Q: What does DFT (r2SCAN) give for LaSiZn [I4₁md, no. 109]?
A: The volume per atom is 22.4 Å^3/atom.

Q: What does DFT (r2SCAN) give for ordered Na₀.₅Li₀.₅F [R-3m, no. 166]?
A: The volume per atom is 10.0 Å^3/atom.

Task: estimate the r2SCAN+rVV10 result for AuLiTe₄ [P2/c, no. 13].
Answer: volume per atom 28.9 Å^3/atom

Task: estimate the HSEsol result for CuKTe [P6₃/mmc, no. 194].
Answer: volume per atom 28.1 Å^3/atom
When CuKTe (P63/mmc) is measured, the volume is 28.57 Å³/atom (diffraction).

Q: What does r2SCAN+rVV10 give for AsBa₂NaTe [P4/nmm, no. 129]?
A: The volume per atom is 35.2 Å^3/atom.

Q: What does DFT (r2SCAN) give for Hg₂Sr [Imma, no. 74]?
A: The volume per atom is 28.4 Å^3/atom.
Experimentally, it has a volume of 26.81 Å³/atom (diffraction).

Q: What does DFT (r2SCAN) give for HgInLiPb [P2/m, no. 10]?
A: The volume per atom is 24.5 Å^3/atom.

Task: estimate the r2SCAN+rVV10 result for Sr(OH)₂ (strontium dihydroxide) [Pnma, no. 62].
Answer: volume per atom 11.4 Å^3/atom